Computed values

Y2S2Se (#166) by r2SCAN+D3(BJ) -> bulk modulus 34 GPa
Sc2TaFe (#44) by r2SCAN+rVV10 -> energy of formation 0.09 eV per atom
Fe3SnCd2 (#123) by PBEsol (remark: doubtful) -> magnetocrystalline anisotropy (positive for an easy axis) 0.025 meV/atom, magnetocrystalline anisotropy per volume (positive for an easy axis) 0.263 MJ/m³
C6H6S6 (#14), at 6 GPa by rVV10 -> mean electron mass 1.33 electron masses
CoNi2InSb (P-6m2), -1.5% uniaxial strain along [1-100] by r2SCAN -> density of states within about 0.2 eV of the Fermi level 0.854 states/eV per atom, energy relative to the unstrained cell 1.487 meV/atom, uniaxial stress, positive in tension -2.172 GPa
ordered Cd0.75Zn0.25 (#225) by AM05 -> density of states within about 0.2 eV of the Fermi level 0.372 states/eV per atom, mean Fermi velocity 15.08 10⁵ m/s
FeRuAu2O8 (#82) by PBEsol -> energy of formation -0.37 eV per atom
Co4Au5In (#123) by r2SCAN (remark: doubtful: it relaxed to a cell whose proportions differ from the given one's by over 8%) -> density of states within about 0.2 eV of the Fermi level 0.512 states/eV per atom, spin polarisation near the Fermi level -45.80 %, largest spin moment on one atom 2.124 μB
Al3AuO6 (#2), at 2 GPa by SCAN0 -> calculated smallest direct gap 4.714 eV
RuCrCoGa (F-43m) by r2SCAN (remark: doubtful) -> energy of formation -0.14 eV per atom
Mg2Y3Sn (P-3m1) by MS2 (remark: doubtful: it includes the strain energy of another functional's geometry) -> energy of formation -0.41 eV per atom
Sc3Ga2N5 (I-4m2), -2.4% biaxial strain in the (001) plane by SCAN+rVV10 -> mean electron mass 0.89 electron masses
TiPtAg2 (#11) by HSE06 -> density of states within about 0.2 eV of the Fermi level 0.333 states/eV per atom
Zn3SnSi2O8 (#12) by PBEsol+U (remark: doubtful) -> hole mass (harmonic mean over directions) 4.789 m_e
Sr6Ga2O (#225) by TM -> volume 31.6 Å³ per atom
ordered Hg0.75Zn0.25Te (#25) by PBEsol -> volume 32.7 Å³ per atom
Ba3Sn2O7 (Cmmm) by PBEsol -> mean electron mass 0.30 electron masses
Sc3CoRh2Pt6 (#12), -3.6% (001) biaxial strain by HSE06 -> net moment 0.27 μB per atom
CaZn2O3 (#59) by PET-OMat-S (machine-learned potential) -> volume 11.9 Å³ per atom
AuInGeSe2S2 (#5), uniaxially strained by +1.6% along [100], zero transverse strain by GLLB-SC -> mean electron mass 0.16 electron masses
XeF4 (I4/m) by HSE06+D3 -> volume 17.1 Å³ per atom
HfNb3O8 (#166), +2% (0001) biaxial strain by HSE06 -> calculated band gap 0.00 eV
Ag (#229), at 10 GPa by r2SCAN-L -> volume 16.3 Å³ per atom [experimental value: Ag (Fm-3m) at ambient pressure: volume 16.87 Å³/atom (diffraction)]
PdCu (R-3m) by r2SCAN -> reflectance at 589 nm 65.36 %, refractive index at 589 nm 2.123, extinction coefficient at 589 nm 3.842, refractive index at 193 nm 1.076, extinction coefficient at 193 nm 1.639